Computed values

trigonal barium silver aluminum fluoride (BaAgAlF6) (P312, #149), at 3 GPa by LDA (remark: doubtful) => reciprocal of the direction-averaged inverse hole effective mass 7.079 m₀
orthorhombic aluminum tantalum carbide (Al2TaC2) (Immm, #71) by LDA (remark: doubtful: it includes the strain energy of another functional's geometry) => formation enthalpy 0.09 eV/atom
orthorhombic V-Fe compound VFe (Imma, #74) by r²SCAN (remark: doubtful) => Poisson's ratio (Voigt–Reuss–Hill average) 0.256, polycrystalline longitudinal elastic wave velocity v_l 6.197 km s⁻¹, aggregate shear-wave velocity V_S 3.547 km s⁻¹, Debye characteristic temperature from elastic data 507.0 K
orthorhombic cadmium lead zinc oxide (CdPb3Zn2O6) (Cmm2, #35), constrained to the CdSn3Zn2O6 lattice by vdW-DF-cx => calculated bandgap energy 0.18 eV
trigonal hafnium palladium oxide (HfPd2O6) (P-31m, #162) by GGA-PBEsol => conduction-band effective mass 0.55 m₀
cubic Sc-Ni-Zn compound ScNi4Zn (F-43m, #216) by SevenNet-l3i5 (machine-learned potential) => G_H 54.19 GPa, aggregate Young's modulus Y (VRH) 146.2 GPa, stiffness matrix element C11 214.7 GPa, stiffness matrix element C12 135.6 GPa, stiffness matrix element C44 66.89 GPa, Poisson's ratio (Voigt–Reuss–Hill average) 0.349
NaLaTi2O6 (R3) by GGA-PBEsol => calculated minimum vertical band gap 2.327 eV
InGa6P4Sb3 (Cm), +1.5% uniaxial strain along [010], other dimensions held by GGA-PBEsol => power reflection coefficient at 589 nm 43.77 %, n(589 nm) 4.473, extinction coefficient k at 589 nm 1.367, n(193 nm) 0.869, extinction coefficient k at 193 nm 2.441
orthorhombic Ti4Ni2Si3Ge (Amm2, #38) by MACE-MPA-0 (machine-learned potential) (remark: without LO-TO splitting) => maximum zone-center phonon frequency (no LO-TO splitting) 384 cm^-1
Si-III, +3.6% strain applied along the [001] axis by r2SCAN+rVV10 => elastic strain energy 13.16 meV/atom, uniaxial stress (+ tensile, − compressive) 6.473 GPa
C16H11BrO (P21/c) by HSE06+D3 => mean atomic volume 10.6 Å³ per atom [experimental value: volume = 10.64 Å³/atom (153 K, diffraction)]
tetragonal Ga-Pb compound Ga8Pb (I4/mmm, #139) by HSE => calculated bandgap energy 0.00 eV